Simulation summary

optB88-vdW run on Hg₂PF [R3m, no. 160] finished: calculated electronic band gap = 0.0 eV
DFT (r2SCAN) run on sodium lanthanum titanium oxide NaLaTi₂O₆ [Cmmm, no. 65] finished: formation enthalpy = -3.3 eV atom⁻¹
rigid-ion Morse (force field) run on alpha-PbO2-type TiO₂, -2% biaxial strain in the (100) plane finished: mean atomic volume = 10 Å3/atom; vs experiment: unstrained TiO2 (P42/mnm): volume = 10.41 Å³/atom (diffraction)
DFT-PBEsol run on tantalum tungsten nitride TaW₂N₃ [Cm, no. 8] finished: electronic density of states near the Fermi level (within about 0.2 eV) = 0.424 states/eV per atom
DFT (r2SCAN) run on zinc-blende GeC, +1% biaxial strain in the (001) plane finished: ΔE vs. the undeformed cell = 2.456 meV atom⁻¹, average of the two in-plane principal stresses (tension taken as positive) = 3.707 GPa
DFT-PBEsol run on NaAuRe2O8 [I-4], at 6 GPa finished: (V − V_0)/V_0 = -10.24 %
WC run on intermetallic TiMo [Cmmm, no. 65] finished: electronic density of states near the Fermi level (within about 0.2 eV) = 1.174 states/eV per atom, Fermi velocity averaged over the Fermi surface = 4.522 10⁵ m/s
DFT-PBEsol run on MoVN2 [P4/mmm] finished: mean atomic volume = 9 Å3/atom
DFT-PBEsol run on Hf2NbVN4 [C2/m] finished: shortest N nearest-neighbour distance = 2.153 Å, longest center-to-vertex distance in the N coordination polyhedron = 2.244 Å
vdW-DF2 run on VCl₂Br₂ [Cm, no. 8], at 3 GPa finished: magnetization M = 0.2 Bohr magnetons per atom
PET-OMAD-S (machine-learned potential) run on Ta2S5 [I4/mmm] finished: polycrystalline shear modulus in the Voigt-Reuss-Hill approximation = 21.98 GPa, VRH Young's modulus = 59.00 GPa, elastic stiffness c11 = 125.5 GPa, elastic stiffness c12 = 81.24 GPa, elastic stiffness c13 = 45.71 GPa, elastic stiffness c33 = 53.50 GPa
DFT (r2SCAN) run on barium lutetium manganese oxide Ba₂Lu₂Mn₄O₁₁ [Cmmm, no. 65] finished: magnetization M = 0.8 Bohr magnetons per atom
DFT-PBEsol run on tungsten aluminum carbide W₃AlC₂ [P6₃/mmc, no. 194], -0.8% uniaxial strain along [0001] finished: mean atomic volume = 12 Å3/atom
RPBE run on ordered BaHf₀.₅Zr₀.₅Se₃ [P3̄m1, no. 164] (remark: doubtful: it includes the strain energy of another functional's geometry) finished: formation enthalpy = -1.5 eV atom⁻¹
DFT-PBEsol run on silver yttrium oxide AgYO₂ [P6₃/mmc, no. 194], -1% biaxial strain in the (11-20) plane (remark: without LO-TO splitting) finished: highest-frequency Γ mode without LO–TO splitting = 670 1/cm
DFT-PBE run on intermetallic Ru₅Co [P3̄m1, no. 164], -1.5% biaxial strain in the (0001) plane finished: magnetization M = 0.2 Bohr magnetons per atom
HSEsol run on TiGeO₄ [Cmmm, no. 65], +0.5% biaxial strain in the (010) plane finished: calculated electronic band gap = 2.8 eV
RPBE run on In3PAs2 [P3m1] finished: calculated electronic band gap = 0.0 eV; vs experiment: In3PAs2 (alloy, F-43m): band gap = 0.7 eV (0 K, transmission edge and photoluminescence)
DFT-PBE run on orthorhombic LaYO₃, started as Pna21 finished: mean atomic volume = 15 Å3/atom
SCAN run on ordered Sn₀.₅Ge₀.₅Bi₂Se₄, 2D sheet (remark: doubtful) finished: conduction band minimum below the vacuum level = 5.8 eV
PBE+U run on Li5CoO4 [Aea2] finished: magnetization M = 0.4 Bohr magnetons per atom
DFT-PBEsol run on ordered CoGe₀.₅Si₀.₅ [Pmn2₁, no. 31] finished: electronic density of states near the Fermi level (within about 0.2 eV) = 0.568 states/eV per atom, spin polarization P close to the Fermi level = -23.50 %, maximum local spin moment = 0.307 Bohr magnetons
PBE+D3(BJ) run on ordered MoS₀.₅SeTe₀.₅ [P3m1, no. 156], +1.5% biaxial strain in the (0001) plane (remark: without LO-TO splitting) finished: highest-frequency Γ mode without LO–TO splitting = 410 1/cm
DFT (r2SCAN) run on A-type Y2O3 [P-3m1] finished: reciprocal of the direction-averaged inverse hole effective mass = 0.936 m_e